First-principles data

Calculations on MnFeCoNi2 (space group Pc) (2 + 2 superlattice) with GGA-PBE yield an average bond length from Fe to its 12 closest atoms of 2.546 Å and an average bond length from Mn to its 12 closest atoms of 2.557 Å.

With LDA, we obtain for WSiGe (space group Cmmm) (1/1 superlattice) an average DOS within approximately ±0.4 eV of the Fermi level of 0.198 states/eV per atom, a modulus of rigidity (Hill average) of 179.7 GPa, a polycrystalline Young's modulus (Hill) of 423.3 GPa, a νH of 0.178, a longitudinal sound speed in the polycrystalline material of 6.358 km s⁻¹ and a S-wave velocity of the polycrystalline material of 3.978 km s⁻¹.

Calculations on a sheet of Ga2TeSe (two layers, parallel, Te over Ga) with PBE+D3(BJ) yield a bilayer binding energy of 0.297 J/m².

With PET-OMat-S (machine-learned potential), we obtain for CoPdSbAs (space group Pmm2) an average volume per atom of 17.5 Å³ per atom.

Measurements on CsBr (Pm-3m) find a band gap of 7.3 eV. Calculations on CsCl-type CsBr (space group Pm-3m) with PBE0@PBE yield a computed bandgap energy of 6.32 eV.

With MACE-MPA-0+D3(BJ) (machine-learned potential), we obtain for a sheet of zirconium disulfide an enthalpy of formation of -1.53 eV per atom.

With LDA+SOC, we obtain for diamond-cubic Ge (space group Fd-3m) an average DOS within approximately ±0.4 eV of the Fermi level of 0.047 states/eV per atom.

Calculations on a sheet of niobium diselenide (180°-twisted bilayer with Se in the hollow position) with GGA-PBE yield an average DOS within approximately ±0.2 eV of the Fermi level of 0.862 states/eV per atom.